DFT results

Task: estimate the LDA result for the tin chloride SnCl4 (P2/c) (remark: doubtful).
Answer: hole effective mass m_h* harmonically averaged over directions 2.078 m_e

Task: estimate the PBE+U result for the Eu-La-Ni-Ga compound EuLaNiGa7 (P4mm).
Answer: volume 20.0 Å³ per atom

Task: estimate the MACE-MPA-0 (machine-learned potential) result for the indium gallium aluminum oxide InGa2AlO6 (R3) (-1.5% biaxial strain in the (0001) plane).
Answer: volume 10.2 Å³ per atom

Task: estimate the GGA-PBEsol result for the La-Ti-Ga compound LaTiGa4 (P6/mmm).
Answer: theoretical energy gap 0.00 eV

Q: What does r2SCAN+D3(BJ) give for PHF2 (P212121) (-2.25% biaxial strain in the (001) plane, other dimensions held)?
A: The hole effective mass m_h* harmonically averaged over directions is 0.982 m_e, the strain energy is 2.765 meV per atom and the direction-averaged in-plane stress σ_ip (positive for tension) is -0.908 GPa.

Q: What does LDA give for ScB2N3 (C2/m) (remark: doubtful: the cells may differ in a second way, such as a distortion that only some of them made, so their differences needn't come from the stated change)?
A: The average electron effective mass is 0.97 m_e.

When ZnS (P63mc) is measured, the volume is 19.81 Å³/atom (4-layer polytype, diffraction).
Task: estimate the GGA-PBE result for 4H-ZnS (P63mc) (started as P63mc (form 2)).
Answer: volume 20.6 Å³ per atom

Q: What does r2SCAN+rVV10 give for Mg3Zn2Se5 (I4/mmm) (at 20 GPa)?
A: The average electron effective mass is 0.29 m_e.

Task: estimate the GGA-PBE result for the hafnium zirconium tin selenide HfZr2SnSe8 (I-4).
Answer: average electron effective mass 0.57 m_e

Q: What does GGA-PBE give for the strontium hafnium titanium oxide Sr2HfTiO6 (I4/m) (remark: doubtful)?
A: The hole effective mass m_h* harmonically averaged over directions is 1.921 m_e.

Q: What does r2SCAN+D3(BJ) give for In2GaSeS3 (P3m1) (+3% uniaxial strain along [11-20])?
A: The lattice constant a is 3.923 angstrom, the c-axis lattice parameter is 12.69 angstrom, the calculated density is 4.553 g/cc, the mean nearest-neighbour distance is 2.459 angstrom, the shortest center-to-vertex distance in the S coordination polyhedron is 2.308 angstrom and the maximum first-shell S–neighbour separation r_max is 2.727 angstrom.

Task: estimate the PBE+D3(BJ) result for the molybdenum arsenide MoAs2 (I4/mmm) (remark: without LO-TO splitting).
Answer: maximum zone-center phonon frequency (no LO-TO splitting) 230 cm-1

Q: What does SevenNet-0 (machine-learned potential) give for the Be-Al compound BeAl (P-6m2) (at 8 GPa)?
A: The volume is 12.0 Å³ per atom.

Q: What does GGA-PBE give for B2 NiAl?
A: The density of electronic states g(E) within roughly 0.2 eV on either side of the Fermi level is 0.428 states/eV per atom and the average electron speed at the Fermi level is 7.175 10⁵ m/s.

Task: estimate the GGA-PBEsol result for the magnesium ruthenium oxide MgRuO3 (R-3) (remark: doubtful: it includes the strain energy of another functional's geometry).
Answer: enthalpy of formation -1.63 eV per atom

In experiments on TiSi2 (Fddd), the formation enthalpy is -171 kJ/mol, or -0.591 eV/atom (solute-solvent drop calorimetry).
Q: What does GGA-PBEsol give for TiSi2 (I4/mmm)?
A: The enthalpy of formation is -0.47 eV per atom.